In the lab, FeVO4 (P-1) shows an ordered moment of 4.51 μB (for Fe, the largest of three sites, along the ellipse's major axis, at 2 K, by neutron diffraction). In the lab, FeVO4 (phase I, P-1) shows a band gap of 2.1 eV. wolframite-type ferric vanadate was studied in PBE0 (remark: not the ground state), where its calculated width of the largest electronic gap close to E_F equals 3.211 eV, its calculated E_LUMO − E_HOMO equals 3.211 eV and its largest local spin magnetic moment μ_spin equals 4.095 μ_B.

An O-for-N substitution (O_N) (site 2 of 7) in YSc5AlN7 (yttrium scandium aluminum nitride) (space group Cm) (1 out of 14) was studied in SCAN+rVV10, where its calculated width of the largest electronic gap close to E_F equals 0.690 eV and its calculated E_LUMO − E_HOMO equals 0.000 eV.

Within r2SCAN+rVV10, a vanadium-for-Fe substitution in CaFeGaO4 (calcium iron gallium oxide) (space group Cmcm) (1 out of 6) (remark: doubtful: the moment doesn't fit the electron count, so bands are partly filled on this k-mesh) is found to have a calculated width of the largest electronic gap close to E_F of 1.181 eV and a calculated E_LUMO − E_HOMO of 0.000 eV.

Within PBEsol0, Cd3HgSe2Te2 (space group Pm) is found to have a calculated width of the largest electronic gap close to E_F of 1.044 eV and a calculated E_LUMO − E_HOMO of 1.044 eV.

Within HSE06, CaPb4S5 (calcium lead sulfide) (space group I4/m) is found to have a calculated width of the largest electronic gap close to E_F of 1.745 eV and a calculated E_LUMO − E_HOMO of 1.745 eV.

A Pb-for-Ag substitution (Pb_Ag) in Ag2MnF6 (silver manganese fluoride) (space group C2/m) (1 out of 6) was studied in HSE06 (remark: doubtful), where its calculated width of the largest electronic gap close to E_F equals 2.417 eV.

Experimentally, MgSiN2 (Pna21) has a band gap of 5.6 eV (X-ray emission and absorption). Within PBEsol+U, orthorhombic magnesium silicon nitride is found to have a calculated width of the largest electronic gap close to E_F of 4.110 eV and a calculated E_LUMO − E_HOMO of 4.110 eV.

A neutral missing Cl atom (v_Cl) in a sheet of palladium chloride (36-atom host supercell) was studied in HSE06, where its calculated width of the largest electronic gap close to E_F equals 1.688 eV, its calculated E_LUMO − E_HOMO equals 1.688 eV, its total magnetization of the cell equals 1 μ_B and its largest local spin magnetic moment μ_spin equals 0.701 μ_B.

Within B3PW91, N substituting for As (site 1 of 2) in Al8P3As2Sb3 (space group Cm) (1 in 4) (remark: doubtful) is found to have a calculated width of the largest electronic gap close to E_F of 0.264 eV and a calculated E_LUMO − E_HOMO of 0.264 eV.

Neutral antisite P on the Al sublattice (P_Al) (next to 1 P and 3 Sb) in Al5P2AsSb2 (space group Cm) (30-atom host supercell) was studied in ωB97X, where its calculated width of the largest electronic gap close to E_F equals 4.296 eV, its calculated E_LUMO − E_HOMO equals 4.296 eV, its total magnetization of the cell equals 0.000 μ_B and its largest local spin magnetic moment μ_spin equals 0.000 μ_B.

As measured, undoped YNbO4 (monoclinic fergusonite, C2/c) has a band gap of 4.56 eV (powder, 300 K, diffuse reflectance). A Na-for-Nb substitution (Na_Nb) in fergusonite yttrium niobate (space group C2/c) (1 out of 4) was studied in optPBE-vdW (remark: doubtful), where its calculated width of the largest electronic gap close to E_F equals 2.710 eV.

silver lanthanum molybdate (space group I-4) was studied in DD-r2SCANH, where its calculated width of the largest electronic gap close to E_F equals 5.099 eV and its calculated E_LUMO − E_HOMO equals 5.099 eV.

A neutral H interstitial (H_i) in Mg2Cd2S3Se (space group Cmmm) (32-atom host supercell) was studied in r2SCAN+D3(BJ)-ATM, where its calculated width of the largest electronic gap close to E_F equals 0.481 eV and its calculated E_LUMO − E_HOMO equals 0.000 eV.

Within HSE06, a neutral Ga vacancy (site 5 of 7) in Ga7NP2As4 (space group P1) (28-atom cell) is found to have a calculated width of the largest electronic gap close to E_F of 0.464 eV and a calculated E_LUMO − E_HOMO of 0.000 eV.

As measured, undoped CuInTe2 (I-42d) has a band gap of 0.96 eV. A Cd-for-Cu substitution (Cd_Cu) in chalcopyrite copper indium telluride (1 out of 8) was studied in HSE06, where its calculated width of the largest electronic gap close to E_F equals 0.879 eV and its calculated E_LUMO − E_HOMO equals 0.000 eV.

As measured, GaSe (P63mc) has a band gap of 2.3 eV (film, 3 layers, 77 K, scanning tunnelling spectroscopy). Within LDA, a Cd-for-Ga substitution (Cd_Ga) (site 2 of 4) in δ-gallium(II) selenide (space group P6_3mc) (12.5% Cd-doped) is found to have a calculated width of the largest electronic gap close to E_F of 0.271 eV and a calculated E_LUMO − E_HOMO of 0.000 eV.

When HgO (montroydite, Pnma) is measured, the band gap is 1.9 eV. mercury(II) oxide (space group C2/c) was studied in HSE06+D3(BJ), where its calculated width of the largest electronic gap close to E_F equals 2.546 eV and its calculated E_LUMO − E_HOMO equals 2.546 eV.

HfTiS3Se (space group Cm) was studied in HSE06+D3(BJ), where its calculated width of the largest electronic gap close to E_F equals 0.806 eV and its calculated E_LUMO − E_HOMO equals 0.806 eV.

Ba3Zr2TiO9 (space group P-3m1) was studied in HSE06, where its calculated width of the largest electronic gap close to E_F equals 4.047 eV and its calculated E_LUMO − E_HOMO equals 4.047 eV.

CdHgSSe (space group Pm) was studied in HSE06, where its calculated width of the largest electronic gap close to E_F equals 0.804 eV and its calculated E_LUMO − E_HOMO equals 0.804 eV.

Within HISS, C substituting for N (next to 1 Si) in HfGe4SiN8 (space group R3m) (1 in 32) is found to have a calculated width of the largest electronic gap close to E_F of 2.291 eV, a calculated E_LUMO − E_HOMO of 2.291 eV, a total magnetization of the cell of 1 μ_B and a largest local spin magnetic moment μ_spin of 0.518 μ_B.

Within B3PW91, Mg3ZnGe2O8 (space group R-3m) is found to have a calculated width of the largest electronic gap close to E_F of 4.612 eV and a calculated E_LUMO − E_HOMO of 4.612 eV.

LiAuP2 (space group Cc) was studied in M08-HX, where its calculated width of the largest electronic gap close to E_F equals 2.527 eV and its calculated E_LUMO − E_HOMO equals 2.527 eV.

A neutral native S interstitial (S_i) in Mg2Cd3SSe4 (space group Cm) (30-atom host supercell) was studied in revTPSS, where its calculated width of the largest electronic gap close to E_F equals 1.386 eV and its calculated E_LUMO − E_HOMO equals 1.386 eV.

Within WC, Li substituting for Cd (site 1 of 3) in Cd3SbBr3 (space group Pm) (1 in 12) is found to have a calculated width of the largest electronic gap close to E_F of 0.342 eV and a calculated E_LUMO − E_HOMO of 0.000 eV.

Cd substituting for Au in K4AuCuAs2 (space group C2/m) (1 in 4) was studied in vdW-DF3-opt2, where its calculated width of the largest electronic gap close to E_F equals 0.959 eV and its calculated E_LUMO − E_HOMO equals 0.000 eV.

Within HSE06, a neutral missing K atom (v_K) (site 2 of 2) in K2NaInBr4 (potassium sodium indium bromide) (space group P2/m) (32-atom host supercell) is found to have a calculated width of the largest electronic gap close to E_F of 3.374 eV, a calculated E_LUMO − E_HOMO of 0.000 eV, a total magnetization of the cell of 1 μ_B and a largest local spin magnetic moment μ_spin of 0.098 μ_B.

Sr2LaSbO6 (space group P2_1/c) was studied in DSH, where its calculated width of the largest electronic gap close to E_F equals 7.032 eV and its calculated E_LUMO − E_HOMO equals 7.032 eV.

A neutral missing Cs atom (v_Cs) in Cs2SeF2Cl4 (space group I4/mmm) (36-atom host supercell) was studied in HSE06, where its calculated width of the largest electronic gap close to E_F equals 3.372 eV and its calculated E_LUMO − E_HOMO equals 0.000 eV.

Neutral antisite S on the Se sublattice (S_Se) in Pb4SSeTe2 (space group Pm) (32-atom host supercell) was studied in HSE06, where its calculated width of the largest electronic gap close to E_F equals 0.681 eV and its calculated E_LUMO − E_HOMO equals 0.681 eV.

An As-for-N substitution (As_N) (next to 3 In, 2 Sc and 1 Y) in Y2ScInN4 (yttrium scandium indium nitride) (space group Pmm2) (1 out of 16) was studied in GW (G₀W₀@r2SCAN), where its calculated width of the largest electronic gap close to E_F equals 0.950 eV and its calculated E_LUMO − E_HOMO equals 0.950 eV.

A Cu-for-Ge substitution (Cu_Ge) in thortveitite-type scandium pyrogermanate (space group C2/m) (1 out of 8) was studied in HSE06, where its calculated width of the largest electronic gap close to E_F equals 2.962 eV, its calculated E_LUMO − E_HOMO equals 2.373 eV, its total magnetization of the cell equals 1 μ_B and its largest local spin magnetic moment μ_spin equals 0.770 μ_B.